{"compound": "Pt18Co6BP3", "space_group": "P4/mmm", "method": "r2SCAN meta-GGA", "cell volume per atom [Å³ per atom]": 14.4}
{"compound": "Ba3GeI2", "space_group": "C2/m", "method": "r2SCAN+rVV10", "cell volume per atom [Å³ per atom]": 43.5, "observed": "Ba3GeI2 (Fddd): volume 43.70 Å³/atom (diffraction)"}
{"compound": "InZr4C3", "space_group": "P63/mmc", "method": "r2SCAN meta-GGA", "cell volume per atom [Å³ per atom]": 15.8}
{"compound": "barium fluoride chloride (BaClF)", "space_group": "Pnma", "method": "r2SCAN meta-GGA", "cell volume per atom [Å³ per atom]": 22.6, "observed": "BaClF (P4/nmm): volume 23.25 Å³/atom (diffraction)"}
{"compound": "Ba6IrGa2", "space_group": "P-62m", "method": "r2SCAN meta-GGA", "cell volume per atom [Å³ per atom]": 38.2}
{"compound": "MnAl3As4", "space_group": "P-43m", "method": "r2SCAN meta-GGA", "cell volume per atom [Å³ per atom]": 23.1}
{"compound": "MnHfTi4O12", "space_group": "Cmmm", "method": "r2SCAN+U", "cell volume per atom [Å³ per atom]": 10.6}
{"compound": "GaNi2Co2", "space_group": "I4/mmm", "method": "r2SCAN meta-GGA", "cell volume per atom [Å³ per atom]": 11.3}
{"compound": "hafnium monosilicide (HfSi)", "space_group": "Cmcm", "method": "GGA-PBEsol", "cell volume per atom [Å³ per atom]": 16.6, "observed": "HfSi (Pnma): volume 16.97 Å³/atom (diffraction)"}
{"compound": "Co3Sb", "space_group": "Cmcm", "method": "r2SCAN meta-GGA", "cell volume per atom [Å³ per atom]": 14.1}
{"compound": "Ti2InOTe2", "space_group": "P4/mmm", "method": "r2SCAN meta-GGA", "cell volume per atom [Å³ per atom]": 23.2}
{"compound": "Ta2CuGeSi2As", "space_group": "P4/nmm", "method": "r2SCAN meta-GGA", "cell volume per atom [Å³ per atom]": 15.2}
{"compound": "Hf2AlScAg2Se8", "space_group": "P2221", "method": "HSE06 hybrid DFT", "cell volume per atom [Å³ per atom]": 24.6}
{"compound": "Mn5O8", "space_group": "Pmn21", "method": "r2SCAN+U", "cell volume per atom [Å³ per atom]": 10.6, "observed": "Mn5O8 (C2/m): volume 10.42 Å³/atom (diffraction)"}
{"compound": "Be3HgTe4", "space_group": "I-42m", "method": "r2SCAN meta-GGA", "cell volume per atom [Å³ per atom]": 25.4}
{"compound": "Ga5InO3N4", "space_group": "P63/mmc", "method": "HSE06 hybrid DFT", "cell volume per atom [Å³ per atom]": 11.5}
{"compound": "MnAs2", "space_group": "Pa-3", "method": "r2SCAN meta-GGA", "cell volume per atom [Å³ per atom]": 18.6}
{"compound": "Ga2Pt3Si4", "space_group": "Pmmn", "method": "r2SCAN meta-GGA", "cell volume per atom [Å³ per atom]": 16.3}
{"compound": "Ga4Sb3As", "space_group": "C2", "method": "r2SCAN+rVV10", "cell volume per atom [Å³ per atom]": 26.9}
{"compound": "Ga5IrSi3O15", "space_group": "P-1", "method": "HSE06 hybrid DFT", "cell volume per atom [Å³ per atom]": 11.5}
{"compound": "ZrBeN2", "space_group": "P3m1", "method": "r2SCANh", "cell volume per atom [Å³ per atom]": 10.6}
{"compound": "CuLi2Cs3SeS2", "space_group": "P21/m", "method": "rev-vdW-DF2", "cell volume per atom [Å³ per atom]": 28.2}
{"compound": "Rb4Ba4TiNb2WO17", "space_group": "P1", "method": "r2SCAN meta-GGA", "cell volume per atom [Å³ per atom]": 18.4}
{"compound": "Cd3WN4", "space_group": "Pmn21", "method": "HSE06 hybrid DFT", "cell volume per atom [Å³ per atom]": 15.3}
{"compound": "BaK2SiTe4", "space_group": "I-42m", "method": "r2SCAN+rVV10", "cell volume per atom [Å³ per atom]": 35.8}
{"compound": "CaHfTa2O8", "space_group": "P2", "method": "PBE0", "cell volume per atom [Å³ per atom]": 12.4}
{"compound": "BaSc6Se9", "space_group": "P-62m", "method": "r2SCAN meta-GGA", "cell volume per atom [Å³ per atom]": 26.7}
{"compound": "Pt48Sc16B", "space_group": "Fm-3m", "system": "no spin", "method": "r2SCAN meta-GGA", "cell volume per atom [Å³ per atom]": 15.7}
{"compound": "Nb3HC2O", "space_group": "P-3m1", "method": "r2SCAN meta-GGA", "cell volume per atom [Å³ per atom]": 10.9}
{"compound": "Ru4Na3O12", "space_group": "R-3", "method": "r2SCAN meta-GGA", "cell volume per atom [Å³ per atom]": 13.7}
{"compound": "YSr2S3", "space_group": "I4/mmm", "method": "r2SCAN+rVV10", "cell volume per atom [Å³ per atom]": 24.6}
{"compound": "HgAgTeI", "space_group": "Pmma", "method": "HSE06+D3", "cell volume per atom [Å³ per atom]": 31.5}